Fe₂Co₂PtNi₇ (Pmm2), (001) biaxial strain, ε = +4.5% by PET-OMat-S (machine-learned potential) -> atomic volume 11.7 Å^3/atom
NbMo (R-3m) by r2SCAN -> atomic volume 17.2 Å^3/atom
NiCoSi₄ (R-3m), external pressure of 1.5 GPa by LDA -> N(E) within ~0.2 eV of EF 0.180 states/eV per atom
ordered W₀.₅Mo₀.₅N (Pmm2) by PET-OMat-S (machine-learned potential) -> frequency of the lowest Γ-point optical mode (negative values denote imaginary frequencies) 121.3 cm^-1
silver aluminate (AgAlO₂) (P6₃/mmc) by PBE0@PBE -> calculated lowest direct band-gap energy E_dir 4.947 eV
Hf₂ZrO₆ (I4/mmm), external pressure of 12 GPa by PBEsol -> atomic volume 10.2 Å^3/atom
8H-zinc sulfide, P63mc (form 1) before relaxation by Stillinger-Weber (force field) -> atomic volume 19.7 Å^3/atom; vs experiment: volume = 19.71 Å³/atom (8-layer polytype, diffraction)
ordered W₀.₇₅Mo₀.₂₅O₃ (P4mm) by r2SCAN -> atomic volume 14.0 Å^3/atom
MgCo₃O₄ (P3m1) by MACE-MPA-0 (machine-learned potential) (remark: not the ground state; without LO-TO splitting) -> ω_max(Γ) 492 cm^-1
sodium indate (NaInO₂) (R-3m), (0001) biaxial strain, ε = +1.6% by PBE (remark: doubtful) -> hole effective mass (harmonic mean over directions) 2.586 m_e
VWO₅ (I4mm) by r2SCAN -> calculated density 4.545 g/cm³, average nearest-neighbour interatomic distance 1.815 Å, unit-cell parameter a 5.079 Å, cell length c 8.917 Å, mean bond length between the V site and its 5 nearest neighbours 1.821 Å
Ba2SnTiO6 (P4/mmm) by HSE06 -> calculated bandgap 3.13 eV
tin monoxide (SnO), free-standing 2D crystal by LDA -> conduction band minimum below the vacuum level 3.28 eV
TiTaO₄ (Cmmm) by WC -> N(E) within ~0.2 eV of EF 0.536 states/eV per atom, spin polarization ratio near the Fermi energy 44.37 %, largest local magnetic moment (spin contribution) 0.443 Bohr magnetons
ordered In₀.₅Ga₀.₅Sb (P3m1) by PBEsol -> atomic volume 31.4 Å^3/atom
PbZnS₂ (P3m1) by PBE -> calculated density 5.184 g/cm³, average nearest-neighbour interatomic distance 2.488 Å, unit-cell parameter a 3.953 Å, cell length c 7.971 Å, mean bond length between the Pb site and its 4 nearest neighbours 2.889 Å